Computed values

According to rev-vdW-DF2, marcasite-type NiSb2 ((010) plane strained biaxially by +1.6%) has a calculated VBM–CBM gap of 0.00 eV.
Experimentally, Ga1.5Al0.5O3 (alloy, monoclinic beta, C2/m) has a band gap of 5.15 eV (film, XPS energy loss onset). According to rVV10, monoclinic ordered Ga1.5Al0.5O3 (Cm) has a calculated VBM–CBM gap of 2.30 eV.
Measurements on unstrained BN (hexagonal, P63/mmc) find a band gap of 6.4 eV (approximate). At the HSE06@PBE level, w-BN (uniaxial strain ∥ [11-20]: -1%) shows a calculated VBM–CBM gap of 6.49 eV.
According to rSCAN, rhombohedral Al2Ga3N2Sb3 (R3m) has a calculated VBM–CBM gap of 0.00 eV.
According to PBE0@PBE, PbSi2C3 (I-4m2) has a calculated VBM–CBM gap of 2.49 eV.
According to HSE06, a freestanding sheet of molybdenum sulfide (MoS2) has a calculated VBM–CBM gap of 2.42 eV.
At the HSE06@PBE level, hexagonal ordered Sn0.5Si0.5C (P63mc) (P3m1 ordering, 50% unlike pairs) shows a calculated VBM–CBM gap of 1.96 eV.
At the GW (G0W0 from PBEsol) level, orthorhombic lithium carbide (LiC) (Immm) shows a calculated VBM–CBM gap of 5.41 eV.
According to r2SCAN, tetragonal ordered Hf0.5Zr0.5GeO4 (I-4) has a calculated VBM–CBM gap of 4.69 eV.
Experimentally, unstrained CuInSe2 (phase not stated) has a band gap of 1.04 eV (bulk material). At the r2SCAN level, CuInSe2 (P-4m2) (+1% biaxial strain in the (001) plane) shows a calculated VBM–CBM gap of 0.00 eV.
As measured, ZnSnO3 (R-3) has an optical gap of 3.7 eV (at an unstated temperature, by optical absorption). According to mBJ, orthorhombic zinc tin oxide (ZnSnO3) (Ibam) has a calculated VBM–CBM gap of 3.23 eV.
When unstrained TaTe2 (C2/m) is measured, the band gap is 0 eV (metallic, no gap). At the LDA level, rhombohedral tantalum telluride (TaTe2) (R-3m) (+3% strain along the [11-20] axis, no transverse cell relaxation) shows a calculated VBM–CBM gap of 0.00 eV.